Computed values

Compound; Symmetry; Method; Energy of formation [eV/atom]; observed
NaBaMgAg; P4/nmm; r2SCAN meta-GGA; -0.2; -
Y3Ni2PdTl3; P-6; r2SCAN meta-GGA; -0.5; -
La2NiPd; Amm2; r2SCAN meta-GGA; -0.5; -
KSc2F7; Cmmm; GGA-PBEsol; -3.8; -
BaSiN2; Cmce; r²SCAN+rVV10; -1.4; -
CsLiY2O4; R3m; r2SCAN meta-GGA; -2.9; -
Th2RuPdPb; Pmc21; GGA-PBEsol; -0.6; -
SrAl2Se4; Cccm; r2SCAN meta-GGA; -1.5; -
Tl2ZnSe2; P-4m2; HSE06+D3; -0.5; -
SiSeS; I212121; r²SCAN+rVV10; -0.6; -
Zr5Ge2Si; Cmcm; r2SCAN meta-GGA; -0.9; -
ErRh4B4 (erbium rhodium boride); I41/acd; r2SCAN meta-GGA; -0.6; -
Ca2IrGaC6; R3m; r2SCAN meta-GGA; -0.3; -
rock-salt rubidium hydride; Fm-3m; r2SCAN meta-GGA; -0.3; formation enthalpy -52.3 kJ/mol (powder, tabulated standard enthalpy of formation)
UWO6; R-3; r²SCAN+D4; -2.7; -
ordered Hf0.5Zr0.5O2; P-4m2; r2SCAN meta-GGA; -3.8; -
Ac2Sn2O7; Cmc21; r2SCAN meta-GGA; -2.7; -
HfSiAs; P4/nmm; GGA-PBEsol; -0.8; -
NaCl-type scandium monoantimonide; -; BEEF-vdW; -0.9; formation enthalpy -224 kJ/mol (298 K, direct synthesis calorimetry)
Mg2Zn11; Pm-3; GGA-PBEsol; -0.1; formation enthalpy -116.5 kJ/mol (298 K, acid solution calorimetry)
ThPa9; P4/nmm; r2SCAN meta-GGA; 0.0; -
NaSnN; P63mc; r²SCAN+rVV10; -0.2; -
AcAuSb; P63/mmc; r2SCAN meta-GGA; -1.1; -
Ba2Ce4Rh11; P-3m1; GGA-PBE; -0.5; -